{"formula": "Cs2W3O9(TeO3)", "sg": "P63", "xc": "PBE", "calculated lowest direct bandgap [eV]": 2.91}
{"formula": "demicheleite-(Cl) (BiSCl)", "sg": "Pnma", "xc": "r2SCAN+D3", "a [Å]": 7.819, "b-axis length [Å]": 3.990, "unit-cell parameter c [Å]": 9.926, "experiment": "a = 7.751, b = 3.995, c = 9.992 Å (diffraction, on the paper's own axes)"}
{"formula": "trigonal Cu3Mg(OH)6Cl2", "sg": "P-3m1, no. 164", "xc": "PBE0", "spin contribution to the Cu magnetic moment [Bohr magnetons]": 0.77}
{"formula": "B2 iron monoaluminide", "xc": "PBEsol", "a [Å]": 2.846, "experiment": "a = 2.903 Å (CsCl type)"}
{"formula": "Ta2NiS5", "sg": "Cmcm", "xc": "revTPSS", "formation energy per atom [eV/atom]": -0.93}
{"formula": "Cu2ZnGeSe4", "sg": "I-4", "xc": "r2SCAN+rVV10", "cohesive energy [eV/atom]": 3.53}
{"formula": "paraelectric antimony sulfoiodide", "xc": "LDA, Reuss's bound, as under hydrostatic pressure", "bulk elastic modulus [GPa]": 24}
{"formula": "Ca3Fe2Si3O12", "sg": "Ia-3d", "xc": "PBE0", "bulk elastic modulus [GPa]": 154, "experiment": "bulk modulus 157 GPa (andradite garnet, adiabatic)"}
{"formula": "YNiGe3", "sg": "Cmmm", "xc": "BEEF-vdW", "cell volume per atom [Å³ per atom]": 18.6}
{"formula": "monoclinic In4(P2S6)3", "sg": "P2_1/c, no. 14", "xc": "r2SCAN0", "a [Å]": 7.095, "b-axis length [Å]": 10.553, "unit-cell parameter c [Å]": 18.298, "angle β between lattice vectors a and c [deg]": 106.73}
{"formula": "Ba2GdInTe5", "sg": "Cmc21", "xc": "PBE0", "calculated E_gap [eV]": 2.11}
{"formula": "cubic thorium dioxide (ThO2)", "sg": "Fm-3m, no. 225", "xc": "PBE", "a [Å]": 5.620, "experiment": "a = 5.597 Å (cubic)"}
{"formula": "tetragonal lutetium nickel borocarbide (LuNi2B2C)", "sg": "I4/mmm, no. 139", "xc": "HSEsol", "Θ_D [K]": 462, "experiment": "Debye temperature 360 K (calorimetric, specific heat)"}
{"formula": "wurtzite-stannite Cu2CdGeS4", "sg": "Pmn21", "xc": "optB88-vdW", "formation energy per atom [eV/atom]": -0.46}
{"formula": "rhombohedral SnP2S6", "sg": "R3, no. 146", "xc": "r²SCAN", "a [Å]": 6.068, "unit-cell parameter c [Å]": 20.300, "experiment": "a = 5.999, c = 19.424 Å (layered rhombohedral R3, hexagonal setting)"}
{"formula": "cubic aluminum antimonide", "xc": "LDA", "stiffness matrix element C33 [GPa]": 84.4, "stiffness matrix element C44 [GPa]": 38.8, "stiffness matrix element C66 [GPa]": 38.8, "experiment": "C44 41.55 GPa (sphalerite, 300 K, ultrasonic wave propagation)"}
{"formula": "scheelite-type lead molybdate", "xc": "AM05", "cell volume per atom [Å³ per atom]": 15.0, "experiment": "volume 14.88 Å³/atom (diffraction)"}
{"formula": "cubic diamond (carbon)", "xc": "B3LYP", "remark": "without LO-TO splitting", "highest phonon wavenumber at q = 0 (without LO–TO splitting) [cm⁻¹]": 1339, "experiment": "highest zone-centre phonon 1332 cm⁻¹ (diamond, single crystal, T2g, Raman)"}
{"formula": "chalcopyrite cadmium silicon phosphide", "xc": "r2SCAN+D4", "bulk elastic modulus [GPa]": 85, "experiment": "bulk modulus 97 GPa (chalcopyrite)"}
{"formula": "orthorhombic CeNiC2", "sg": "Amm2, no. 38", "xc": "BEEF-vdW", "a [Å]": 3.868, "b-axis length [Å]": 4.561, "unit-cell parameter c [Å]": 6.125, "experiment": "a = 3.875, b = 4.548, c = 6.16 Å (orthorhombic CeNiC2-type, 300 K, Amm2 setting, powder XRD, on the paper's own axes)"}
{"formula": "tetragonal lanthanum oxytelluride (La2O2Te)", "sg": "I4/mmm, no. 139", "xc": "r2SCANh", "calculated E_gap [eV]": 2.96}
{"formula": "orthorhombic thallium tetrathiophosphate (Tl3PS4)", "sg": "Pnma, no. 62", "case": "structure relaxed with r2SCAN+rVV10", "xc": "r2SCAN0", "calculated lowest direct bandgap [eV]": 3.50, "experiment": "band gap 2.2 eV (from P K emission and absorption edges, error 0.3 eV, X-ray emission and absorption)"}
{"formula": "wolframite-type magnesium molybdate", "xc": "revPBE+D3", "calculated lowest direct bandgap [eV]": 2.57, "experiment": "MgMoO4 (C2/m): band gap 4.97 eV (single crystal, optical absorption edge)"}
{"formula": "tetragonal BaMn2Sb2", "sg": "I4/mmm, no. 139", "xc": "r2SCANh", "remark": "in its own antiferromagnetic order", "net spin moment [μB/atom]": 0.00}